DFT results

Crystal	Symmetry	Case	Functional	Result	expt.
Y$_{3}$PBi$_{2}$	P$\bar{3}$m1	-	LDA	average volume per atom 26.3 Å^3/atom	-
ordered AgBr$_{0.25}$Cl$_{0.75}$	Amm2	-	PBEsol	avg. distance from Br to its 4 NNs 2.653 Å	-
A15 Nb$_{3}$In	-	at 12 GPa	PBEsol	average volume per atom 17.1 Å^3/atom	Nb3In (Pm-3n) at ambient pressure: volume = 18.64 Å³/atom (diffraction)
CsF$_{3}$	R$\bar{3}$m	-	PBEsol	Voigt–Reuss–Hill shear modulus 8.57 GPa; E$_{VRH}$ 22.68 GPa; elastic tensor component C$_{11}$ 36.65 GPa; elastic tensor component C$_{12}$ 15.14 GPa; elastic tensor component C$_{13}$ 6.90 GPa	-